## C$_{10}$H$_{2}$CuF$_{12}$O$_{4}$ (P$\bar{1}$), at 3 GPa
DD-r2SCANH results
max. atomic spin moment m$_{s}$: 0.800 μB

## I4 Mn1 Rb2 (I4/mmm)
rSCAN results
remark: not the ground state
max. atomic spin moment m$_{s}$: 4.580 μB

## Hf3 S7 Se1 V1 (P3m1)
HSE12s results
max. atomic spin moment m$_{s}$: 1.291 μB

## F9 K3 Mn1 Zn2 (P6$_{3}$/mmc)
PBE+U results
max. atomic spin moment m$_{s}$: 4.670 μB

## BaMnOsO6 (P-31c)
PBEsol results
max. atomic spin moment m$_{s}$: 2.381 μB
configurational energy (P312 ordering taken as zero): -0.169 meV/atom

## Br3 Fe1 (R$\bar{3}$)
HISS results
remark: not the ground state
max. atomic spin moment m$_{s}$: 4.149 μB
expt.: ordered moment = 4.9 μB (single crystal, for Fe, 4.8 K, single-crystal neutron diffraction)

## La2 Ni1 O6 Zr1 (R$\bar{3}$), on the lattice of La2NiTiO6
r2SCAN+rVV10 results
max. atomic spin moment m$_{s}$: 1.654 μB

## Al1 Mn3 Te6 (Pm), at 1.5 GPa
PBEsol results
max. atomic spin moment m$_{s}$: 3.379 μB

## Mn1 Pb4 Se2 Te3 (I4mm)
HISS results
remark: not the ground state
max. atomic spin moment m$_{s}$: 4.700 μB

## Na2IrF6 (P-31m), at 5 GPa
HISS results
max. atomic spin moment m$_{s}$: 0.650 μB

## NaFeH3 (P63/mmc), spins up-down-up-down
r2SCAN+SOC results
max. atomic spin moment m$_{s}$: 0.002 μB

## Co1 O2 Se2 Sr2 Zn1 (P3m1)
PBE0 results
max. atomic spin moment m$_{s}$: 2.583 μB

## Sb2 U1 (P4/nmm)
HSE12 results
remark: not the ground state
max. atomic spin moment m$_{s}$: 2.045 μB
expt.: ordered moment = 1.88 μB (for U)

## Mo2 O12 Y5 (C2/m), +3% uniaxial strain along [100], other dimensions held
HSE06 results
max. atomic spin moment m$_{s}$: 0.349 μB

## As1 Ba1 La1 Ni1 O6 (Cm)
PBEsol results
max. atomic spin moment m$_{s}$: 1.526 μB

## Cr1 Mn2 Se4 (P$\bar{4}$2m)
HSE06 results
remark: doubtful
max. atomic spin moment m$_{s}$: 4.315 μB

## Ag1 F6 Ho1 Rb2 (P4/mcc)
PBEsol results
max. atomic spin moment m$_{s}$: 3.814 μB
configurational energy (I4/m ordering taken as zero): 26.04 meV/atom

## CoPtF6 (P-31c)
SOGGA11 results
max. atomic spin moment m$_{s}$: 2.659 μB

## Ba2VInAl2S8 (P-42m), on the lattice of Sr2VInAl2S8
MS0 results
max. atomic spin moment m$_{s}$: 1.864 μB

## Dy2O3 (P-3m1)
r²SCAN results
max. atomic spin moment m$_{s}$: 4.833 μB

## Cr1 K1 O6 Os1 (P312)
HSE06 results
max. atomic spin moment m$_{s}$: 2.628 μB

## Cu1 Fe1 Pd2 (I4/mmm), spins 90° spiral
LDA results
max. atomic spin moment m$_{s}$: 2.968 μB
energy difference E − E(ferromagnetic start): 80.60 meV per Fe atom

## Mn3 Na1 O6 (C2/m)
TASK results
max. atomic spin moment m$_{s}$: 3.409 μB

## α-O (C2/m), started as C2/c
PBEsol+SOC results
max. atomic spin moment m$_{s}$: 0.804 μB
largest magnitude of the atomic orbital moment μ$_{L}$: 0.001 μB